{"compound": "SnBi", "space_group": "I-4m2", "system": "+2.4% (100) biaxial strain", "method": "PBE", "calculated band gap Eg [eV]": 0.00}
{"compound": "In7P5As2", "space_group": "C2", "system": "C2 ordering, 43% unlike pairs", "method": "PBEsol", "calculated band gap Eg [eV]": 0.27}
{"compound": "Ga5AlN6", "space_group": "P31m", "system": "+2% strain along [11-20], no Poisson relaxation", "method": "LDA", "calculated band gap Eg [eV]": 1.88}
{"compound": "GaTe", "system": "ultrathin sheet, under an in-plane biaxial strain of +1%", "method": "r2SCAN+rVV10", "calculated band gap Eg [eV]": 1.71}
{"compound": "rocksalt LiH", "system": "+2% strain along [111], no Poisson relaxation", "method": "PBE", "calculated band gap Eg [eV]": 3.00}
{"compound": "wurtzite InSb", "space_group": "P63mc", "method": "B3PW91", "remark": "doubtful: the run may have ended in a false, metastable or unconverged electronic or spin state", "calculated band gap Eg [eV]": 0.00, "experimental value": "InSb (zincblende, F-43m): band gap 0.17 eV (300 K)"}
{"compound": "TiSiS2", "space_group": "Pmm2", "system": "+1.5% uniaxial strain along [100]", "method": "PBE+D3(BJ)", "calculated band gap Eg [eV]": 0.00}
{"compound": "ordered Na0.5Li0.5Ta0.5Nb0.5O3", "space_group": "R3", "system": "+1% strain along [1-100], no Poisson relaxation", "method": "PBE0@PBE", "calculated band gap Eg [eV]": 5.75}
{"compound": "ZrWC2", "space_group": "Pmm2", "system": "ε_[001] = -1%, uniaxial", "method": "PBE", "calculated band gap Eg [eV]": 0.00}
{"compound": "Hf2ZrSnO8", "space_group": "Cmmm", "system": "at 6 GPa", "method": "HSE06@PBE", "calculated band gap Eg [eV]": 4.71}
{"compound": "WSeTe", "space_group": "P63mc", "method": "r2SCAN+D3(BJ)", "calculated band gap Eg [eV]": 0.94}
{"compound": "antifluorite Rb2Se", "system": "under 4 GPa", "method": "r²SCAN", "calculated band gap Eg [eV]": 2.51}
{"compound": "ordered GaP0.25As0.75", "space_group": "R3m", "system": "ε_[0001] = -4.5%, uniaxial", "method": "PBE", "calculated band gap Eg [eV]": 0.32, "experimental value": "GaP0.25As0.75 (alloy, F-43m): band gap 1.72 eV (film, photoluminescence)"}
{"compound": "ScGaN2", "space_group": "P4/mmm", "system": "-0.8% uniaxial strain along [110]", "method": "PBE", "calculated band gap Eg [eV]": 0.00}
{"compound": "Co3Ni4Cu3", "space_group": "P3m1", "system": "-3% (0001) biaxial strain", "method": "r²SCAN", "calculated band gap Eg [eV]": 0.00}
{"compound": "HfSiC2", "space_group": "P63mc", "method": "r²SCAN", "calculated band gap Eg [eV]": 1.36}
{"compound": "NaSr3BiO6", "space_group": "R-3c", "system": "+2.4% uniaxial strain along [1-100]", "method": "WC", "calculated band gap Eg [eV]": 1.62}
{"compound": "Cr2VAs2I2", "space_group": "C2/m", "system": "ε_[001] = +2.4%, uniaxial", "method": "PBE", "calculated band gap Eg [eV]": 0.00}
{"compound": "ordered Cs0.5Rb0.5Cl", "space_group": "P-3m1", "system": "+3% (0001) biaxial strain", "method": "PBE0", "calculated band gap Eg [eV]": 6.92}
{"compound": "Au", "space_group": "Fm-3m", "system": "-0.8% biaxial strain in the (001) plane", "method": "revPBE", "calculated band gap Eg [eV]": 0.00, "experimental value": "unstrained Au (Fm-3m): band gap 0 eV (a metal, no gap)"}
{"compound": "fluorite CaF2", "method": "rev-vdW-DF2", "calculated band gap Eg [eV]": 7.08, "experimental value": "band gap 12.5 eV"}
{"compound": "BiSbTa2O4S4", "system": "ultrathin sheet", "method": "HSE06", "calculated band gap Eg [eV]": 3.09}
{"compound": "Bi2Al4O9", "space_group": "Pbam", "method": "HSE06@PBE", "calculated band gap Eg [eV]": 3.99}
{"compound": "Mn3FeSb4", "space_group": "P2/m", "method": "RPBE", "calculated band gap Eg [eV]": 0.00}